Calculated properties

crystal, symmetry, case, theory, remark, result, expt.
lithium chloride, Immm, +1.6% biaxial strain in the (110) plane, DFT-PBEsol, -, a-axis lattice constant 3.560 Å; unit-cell edge length b 3.636 Å; c-axis length 5.142 Å, -
α-tungsten disilicide, -, -, DFT (LDA), -, mean atomic volume 13.2 Å3/atom, volume = 13.48 Å³/atom (diffraction)
Ru1 Si1 Ti1, Pnma, -, DFT-r2SCAN, "doubtful: the average over energy may be far from the value at the Fermi level itself, and can even change the other way", electronic DOS in a window of about ±0.4 eV centered on the Fermi energy 0.444 states/eV per atom, -
ordered HgS₀.₅Te₀.₅, R3m, "I dopant on a Te site, 1 out of 7", DFT-PBE, -, electronic DOS in a window of about ±0.4 eV centered on the Fermi energy 0.095 states/eV per atom, -
C1 Ge1 Si2, R3m, -, DFT-PBEsol, -, electronic DOS in a window of about ±0.4 eV centered on the Fermi energy 0.143 states/eV per atom, -
ordered MgSn₀.₅Ge₀.₅O₃, R3, -, DFT-r2SCAN, -, E_f -2.36 eV/atom, -
In3 O6 Sc1, R3, -, DFT-PBEsol, -, ρ 6.449 g/cc; average nearest-neighbor distance ⟨d_NN⟩ 2.104 Å; a-axis lattice constant 5.464 Å; c-axis length 14.50 Å; mean bond length at the In site for 6-fold coordination 2.197 Å, -
SnGe4SeTe4, Cm, "I substituting for Te (site 4 of 4), 1 in 12", DFT (LDA), doubtful: it includes the strain energy of another functional's geometry, substitution energy 0.05 eV, -
Al1 Co2 Nb1, P4/mmm, "neutral Co antisite on the Nb site, supercell size: 32 atoms, reference: pure elements", DFT-PBEsol, -, E_form 0.05 eV, -
ordered In₀.₅Ga₀.₅P₀.₂₅As₀.₇₅, R3m, "Hg dopant on an In site (next to 3 As and 1 P), 1 out of 8", PBE+D3(BJ), doubtful, net magnetic moment of the simulation cell (spin only) 0.316 μ_B; maximum site-projected spin moment 0.038 μ_B, -
Al1 In1 O3, R32, "neutral F at an interstitial site, 40-atom supercell", PBEsol+D3, -, calculated largest spacing between adjacent energy levels near the Fermi level 1.197 eV; calculated energy separation between the highest filled and lowest empty states 1.197 eV, -
FeSbO4, I41md, -, DFT-PBE, -, mean atomic volume 11.3 Å3/atom, -
rock-salt YSe, Fm-3m, "(001) surface, 11.4 Å film", DFT-r2SCAN, -, calculated band-gap energy 0.00 eV, "bulk YSe (Fm-3m): band gap = 0 eV (a metal, no gap)"
H6 Li1 Na1 Si1, F4̄3m, "(110) surface plane, 7.5 Å thick film", rSCAN, -, EA 2.74 eV, -
Mo1 S1 Te1, -, "Bi dopant on a Te site in a sheet, 1 out of 12", DFT-r2SCAN, doubtful, WF 5.84 eV, -
ordered YSc₀.₅Al₀.₅N₂, Cm, -, DFT-PBE, -, mean bond length at the Y site for 4-fold coordination 2.272 Å, -
Ag1 Cu3 Pt1, R3m, "(112̄0) surface plane, 8.2 Å thick film", DFT-PBE, -, WF 4.47 eV, -
Ge1 N2 O1 Si1, Cm, "Ga dopant on a Si site, 1 out of 6", WC, -, calculated largest spacing between adjacent energy levels near the Fermi level 3.071 eV; calculated energy separation between the highest filled and lowest empty states 0.000 eV, -
O4 Sb1 Sc1, I4̄, "Lu dopant on a Sc site, 1 out of 8", DFT-PBE, doubtful: it includes the strain energy of another functional's geometry, substitution energy 0.03 eV, -
Mo1 Re1, R3̄m, "(101̄0) surface plane, 6.4 Å thick film", DFT (LDA), -, WF 4.73 eV, -
Ge2 Ni1 Pd1, Pmn2₁, "(100) surface plane, 3.5 Å thick film", DFT-PBE, doubtful: it includes the strain energy of another functional's geometry, surface energy 0.92 J m-2, -
V₅B₂Si T2 phase, -, -, vdW-DF2, -, electronic DOS in a window of about ±0.4 eV centered on the Fermi energy 0.494 states/eV per atom, -
hafnium carbide, -, "thin film exposing the (001) face, ~14 Å thick", DFT-PBEsol, -, a-axis lattice constant 3.259 Å; average nearest-neighbor distance ⟨d_NN⟩ 2.264 Å; thickness excluding van der Waals radii 11.58 Å, -
stishovite (SiO2), P42/mnm, "(001) surface, 8.0 Å film", DFT (LDA), -, calculated band-gap energy 2.67 eV, "bulk SiO2 (P42/mnm): optical gap = 8.75 eV (single crystal, 290 K, optical absorption threshold)"